Computed values

With r²SCAN, we obtain for TaPtGa (space group F-43m) (-1% [110] uniaxial strain) a volume of 18 Å3/atom. With r2SCAN+D3(BJ)-ATM, we obtain for chalcostibite copper antimony disulfide a volume of 21 Å3/atom. Measurements on CuSbS2 (Pnma) find a volume of 20.70 Å³/atom (diffraction).